In experiments on TaB2 (P6/mmm), the formation enthalpy is -52 kcal/mol (hexagonal). With PET-MAD (a learned potential that was trained on r2SCAN), at its own relaxed structure and not DFT's, we obtain for AlB2-type tantalum diboride (P6/mmm) an energy of formation of -0.70 eV/atom.
When Cs2HgSe2 (Pbam) is measured, the optical gap is 3.0 eV (at an unstated temperature, by diffuse reflectance, on a powder). With QSGW, we obtain for Cs<sub>2</sub>HgSe<sub>2</sub> (Pbam) (geometry optimized at the r²SCAN+rVV10 level) a calculated least direct gap of 4.44 eV.
In the lab, Na2O (Fm-3m) shows a = 5.56 Å (fcc, 298 K). With vdW-DF2, we obtain for antifluorite sodium oxide a lattice constant a of 5.596 Å.
In the lab, GaV4Se8 (F-43m) shows a = 10.141 Å (cubic lacunar spinel, powder, 300 K, x-ray diffraction). With rVV10, we obtain for lacunar spinel GaV<sub>4</sub>Se<sub>8</sub> (F-43m) a lattice constant a of 10.310 Å.
Calculations on Heusler Rh2MnGe (Fm-3m) with r2SCAN+D4 yield a volume of 13.6 Å³/atom.
With DFT-LDA, we obtain for D03 Fe3Ga (Fm-3m) an isotropic shear modulus of 85.8 GPa, an isotropic Young's modulus of 227 GPa, an isotropic Poisson's ratio of 0.324, an elastic constant C11 of 258 GPa, an elastic constant C12 of 195 GPa and an elastic constant C13 of 195 GPa.
With r2SCAN0, we obtain for Eu<sub>2</sub>ZnGe<sub>2</sub>OS<sub>6</sub> (P-42<sub>1</sub>m) a volume of 22.7 Å³/atom.
With HSE06+D3, we obtain for β-ferrous sulfate (remark: D3 may have made this false; in its own antiferromagnetic order) a net moment of 0.00 μB/atom.
When BaI2 (Pnma) is measured, the formation enthalpy is -605 kJ/mol (298 K). With PET-OMat (a learned potential that was trained on PBE), at its own relaxed structure and not DFT's, we obtain for orthorhombic barium iodide an energy of formation of -1.80 eV/atom.
In experiments on CdTe (F-43m), the volume is 34.01 Å³/atom (diffraction). Calculations on zinc-blende CdTe (F-43m) with vdW-DF-cx yield a volume of 34.5 Å³/atom.
Experiment gives AgI (P63mc) a shear modulus of 4.39 GPa (wurtzite, 298 K, Hill average of measured single-crystal constants, ultrasonic pulse), a Young's modulus of 12 GPa (β), a Poisson's ratio of 0.4 (β), a C11 of 29.3 GPa (β, single crystal, 298 K, constant electric field), a C12 of 21.3 GPa (β, single crystal, 298 K, constant electric field) and a C13 of 19.6 GPa (β, single crystal, 298 K, constant electric field). Calculations on beta-AgI (P63mc) with revPBE yield an isotropic shear modulus of 6.04 GPa, an isotropic Young's modulus of 16.5 GPa, an isotropic Poisson's ratio of 0.367, an elastic constant C11 of 29.3 GPa, an elastic constant C12 of 17.9 GPa and an elastic constant C13 of 14.8 GPa.
With HSEsol, we obtain for inverse spinel CuFe2O4 (Imma) a spin moment of Cu of 0.71 μB and a spin moment of Fe of 3.96 μB.